| Formula | Functional | Volume per atom [A^3/atom] | lab value |
|---|---|---|---|
| rhombohedral antimony | DFT (PBE) | 31.8 | volume 30.21 Å³/atom (299 K, diffraction) |